Simulation summary

r2SCAN meta-GGA run on Rb3U4O12 (Im-3m) finished: formation energy from the elements = -3.2 eV/atom
r2SCAN+rVV10 run on rhombohedral palladium bromide PdBr (R-3m) finished: formation energy from the elements = -0.3 eV/atom
HSE06 hybrid DFT run on monoclinic zirconium tantalum oxide ZrTaO4 (P2_1/c) finished: formation energy from the elements = -3.1 eV/atom
r2SCAN+rVV10 run on monoclinic sodium gallium phosphide NaGaP (C2/m) finished: formation energy from the elements = -0.4 eV/atom
r2SCAN+rVV10 run on Ac2OsO6 (P21/c) finished: formation energy from the elements = -2.7 eV/atom
r2SCAN meta-GGA run on hexagonal intermetallic BaPd3Ga2 (P6/mmm) finished: formation energy from the elements = -0.8 eV/atom
r2SCAN meta-GGA run on hexagonal potassium dysprosium sulfide KDy3S4 (P6_3/mmc) finished: formation energy from the elements = -2.2 eV/atom
r2SCAN meta-GGA run on AlB2-type tantalum diboride (P6/mmm) finished: formation energy from the elements = -0.7 eV/atom [experiment: formation enthalpy -50 kcal/mol (298 K)]
HSE06 hybrid DFT run on Sr2GaN (Pnma) finished: formation energy from the elements = -0.5 eV/atom
r2SCAN meta-GGA run on orthorhombic Cs2AuPS4 (Pbcm) finished: formation energy from the elements = -0.9 eV/atom
r2SCAN meta-GGA run on orthorhombic intermetallic ZrMnIr (Imma) finished: formation energy from the elements = -0.7 eV/atom
r2SCAN meta-GGA run on sodalite-type tetracalcium trialuminate finished: formation energy from the elements = -3.3 eV/atom
r2SCAN meta-GGA run on ScPd2In2 (P-3m1) finished: formation energy from the elements = -0.7 eV/atom
HSE06+D3 run on MoSe2 (P63/mmc) finished: formation energy from the elements = -0.7 eV/atom [experiment: formation enthalpy -234.2 kJ/mol, or -0.8091 eV/atom (powder, 298.15 K, fluorine-combustion calorimetry)]
r2SCAN meta-GGA run on NiAs-type IrSn finished: formation energy from the elements = -0.3 eV/atom
r2SCAN meta-GGA run on cubic nickel chromium telluride Ni3CrTe4 (P-43m) finished: formation energy from the elements = -0.2 eV/atom
r2SCAN meta-GGA run on Hf6CoAl2 (P-62m) finished: formation energy from the elements = -0.3 eV/atom
r2SCAN meta-GGA run on trigonal scandium indium oxide Sc2In4O9 (P-3c1) finished: formation energy from the elements = -2.5 eV/atom
r2SCAN meta-GGA run on hexagonal Y2CS (P6_3/mmc) finished: formation energy from the elements = -1.5 eV/atom
r2SCAN meta-GGA run on cubic intermetallic Y4MgPd (F-43m) finished: formation energy from the elements = -0.4 eV/atom
HSEsol run on delta-strontium metasilicate finished: formation energy from the elements = -3.2 eV/atom [experiment: SrSiO3 (C2/c): formation enthalpy -1633.9 kJ/mol (298 K)]
r2SCAN+rVV10 run on tetragonal barium magnesium zirconium oxide Ba2MgZr3O9 (P4/mmm) finished: formation energy from the elements = -3.4 eV/atom
r2SCAN+U+rVV10 run on orthorhombic MnCrTeO6 (P2_12_12) finished: formation energy from the elements = -1.6 eV/atom
r2SCAN meta-GGA run on AlTaO4 (P2/c) finished: formation energy from the elements = -3.2 eV/atom
r2SCAN meta-GGA run on Mo2Al (P-3m1) finished: formation energy from the elements = -0.2 eV/atom
r2SCAN meta-GGA run on half-Heusler LiMgAs finished: formation energy from the elements = -0.9 eV/atom
r2SCAN+rVV10 run on triclinic Y12Sn4SiS28 (P1) finished: formation energy from the elements = -1.8 eV/atom
r2SCAN meta-GGA run on tetragonal cesium lithium uranium fluoride CsLiUF8 (I-4) finished: formation energy from the elements = -3.4 eV/atom
r2SCAN meta-GGA run on orthorhombic intermetallic Sc2Ni2Tl (Cmmm) finished: formation energy from the elements = -0.5 eV/atom
HSE06 hybrid DFT run on RuSbS (P21/c) finished: formation energy from the elements = -0.6 eV/atom
r2SCAN meta-GGA run on monoclinic lanthanum manganese rhodium silicide LaMn16Rh15Si16 (Cm) finished: formation energy from the elements = -0.6 eV/atom
r2SCAN meta-GGA run on CaPtZn (Cmcm) finished: formation energy from the elements = -0.8 eV/atom